First-principles data

Crystal; Symmetry; Case; Functional; Remark; Result; experiment
ZB gallium(III) arsenide; -; (001) plane strained biaxially by -0.75%; GFN1-xTB (tight binding); -; "E_strain 0.702 meV/atom; average in-plane stress (σxx + σyy)/2 (tensile > 0) -0.628 GPa"; -
4H-carborundum; P6₃mc; +3.6% biaxial (0001) strain at constant perpendicular cell length; GW (G₀W₀@PBE); -; calculated band gap Eg 2.77 eV; unstrained SiC (4H, P63mc): band gap = 3.23 eV (approximate)
rhombohedral CK₄SeZn; R3m; (0001) plane strained biaxially by -2%; DFT (LDA); -; volume 27.5 Å3/atom; -
monoclinic Fe₂MnNi₃; C2/m; -3% axial strain in the [100] direction; DFT-PBEsol; -; "DOS within ~0.2 eV of EF 1.395 states/eV per atom; spin polarization near the Fermi level 3.61 %; highest spin magnetic moment among all atomic sites 2.065 Bohr magnetons; E_strain 5.821 meV/atom; uniaxial tensile stress (negative in compression) -5.705 GPa"; -
rhombohedral O₆PbSc₂Sn; R3̄; -; hybrid DFT (HSE06); -; calculated band gap Eg 4.31 eV; -
Sr2SnTiO6; P4/mmm; -; DFT-PBEsol; -; volume 12.6 Å3/atom; -
CsCl-type HfRu; -; -; revPBE; -; "DOS within ~0.2 eV of EF 0.226 states/eV per atom; average Fermi velocity 7.278 10⁵ m/s"; -
monoclinic GeSSe; P2/m; -; PBE+D3(BJ); without LO-TO splitting; top zone-centre optical mode 345 cm^-1; -
cubic ZrO2; Fm-3m; -; DFT-PBE; -; "ρ 6.104 g/cm3; average nearest-neighbor distance ⟨dNN⟩ 2.216 angstrom; unit-cell parameter a 5.118 angstrom; shortest Zr nearest-neighbor distance 2.216 angstrom"; density = 5.9 g/cm³ (cubic, stabilised with CaO), a = 5.1 Å (fluorite)
orthorhombic Co₂FeO₄; Imma; -; PBE+U; -; magnetic moment 0.29 μ_B/atom; Co2FeO4 (spinel, Fd-3m): saturation moment per atom = 0.143 μB
GeHfO4; Cmmm; -; DFT-PBEsol; -; mean clamped-ion dielectric constant 4.724; -
trigonal Ge₆Si₅Sn; P3m1; -; PET-OMat-S (machine-learned potential); -; bulk modulus B 65 GPa; -
PbSi4C7; P-6; at 1 GPa; HSE06@PBE; -; calculated band gap Eg 0.77 eV; -
trigonal C₂HfSi; P3m1; -; DFT (r2SCAN); -; calculated band gap Eg 0.91 eV; -
monoclinic InLuO₇Si₂; C2; -; MACE-MPA-0+D3(BJ) (machine-learned potential); -; volume 12.4 Å3/atom; -
CsCl; Pm-3m; -4.5% biaxial strain in the (110) plane, other dimensions held; DFT-PBE; without LO-TO splitting; top zone-centre optical mode 115 cm^-1; CsCl (Pm-3m): highest zone-centre phonon = 101 cm⁻¹ (film, far-infrared transmission)